Computed values

formula & space group & system & measured & method & remark & volume [Å³/atom] \\
\hline
K$_2$LiTlCl$_6$ & #225 & - & - & PET-OMat-S (machine-learned potential) & - & 28 \\
BaSrF$_4$ & #123 & superlattice with 1/1 periodicity & - & PET-MAD-S 1.6 (machine-learned potential) & - & 18 \\
Cu2Hg2In2TeS5 & P1 & - & - & r²SCAN & - & 24 \\
SiC & #24 & P = 10 GPa & SiC (24-layer polytype, R3m) at ambient pressure: volume 10.37 Å³/atom (diffraction) & SevenNet-l3i5+D3(BJ) (machine-learned potential) & doubtful: it relaxed to a cell whose proportions differ from the given one's by over 8% & 10 \\
LiLuNiSn & F-43m & +1% biaxial strain in the (001) plane & - & SevenNet-l3i5 (machine-learned potential) & - & 17 \\
B$_2$NP & #31 & -1.5% strain applied along the [010] axis & - & PBEsol+D3 & - & 8 \\
Ca2MgS3 & Immm & - & - & PBEsol & - & 21 \\
YPd2Sn & Fm-3m & at 2.5 GPa & YPd2Sn (Fm-3m) at ambient pressure: volume 18.96 Å³/atom (diffraction) & HSE06 & - & 19 \\
K2InBiI6 & R3 & - & - & PBEsol & - & 45 \\
C$_2$H$_3$AgClN & #11 & P = 3 GPa & - & HSE06+D3(BJ) & - & 12 \\
MgSm2Y & P4mm & - & - & PET-OMat-S (machine-learned potential) & - & 31 \\
Ga$_2$NAs & #115 & - & - & r²SCAN & - & 16 \\
Sr3PbSe4 & P4/mmm & - & - & r²SCAN & - & 31 \\
V$_2$S$_5$ & #11 & under biaxial strain of -0.5% in the (001) plane & - & r2SCAN+D3(BJ) & - & 20 \\
InPbSb$_2$ & #166 & - & - & AM05 & - & 29 \\
InB6P7 & Imm2 & - & - & MACE-MPA-0 (machine-learned potential) & - & 13 \\
Ga4AlAs2P3 & Imm2 & - & - & r²SCAN & - & 21 \\
PtAg & #70 & - & - & HSE06 & - & 16 \\
chalcopyrite MgSiN$_2$ & - & - & - & PET-MAD-S 1.6+D3(BJ) (machine-learned potential) & - & 10 \\
Cs$_2$KRhF$_6$ & #225 & - & - & PET-MAD-S 1.6+D3(BJ) (machine-learned potential) & - & 18 \\
Li$_3$Cu$_2$ & #69 & - & - & HSEsol & - & 15 \\
Ti$_2$VPt & #123 & - & - & r²SCAN & - & 15 \\
TiF & #166 & P = 1.5 GPa & - & r2SCAN+D3(BJ)-ATM & - & 13 \\
Sr$_2$MgP$_2$ & #36 & - & - & vdW-DF3-opt2 & - & 26 \\